We ran MACE-MPA-0+D3(BJ) (machine-learned potential) on monoclinic GaS (gallium(II) sulfide) [C2/m, monoclinic] and found that its cell volume per atom is 22.1 Å^3/atom. Experimentally, GaS (P63/mmc) has a volume of 21.57 Å³/atom (diffraction).

When Nb2CoPtGe2 [Pmc21] is calculated with DFT (PBEsol), the cell volume per atom is 14.7 Å^3/atom.

We ran r2SCAN meta-GGA on Rb4Ag2PAs [Amm2] and found that its cell volume per atom is 32.2 Å^3/atom.

When tetragonal SnPb [I-4m2, tetragonal] is calculated with DFT (PBEsol), the cell volume per atom is 29.2 Å^3/atom.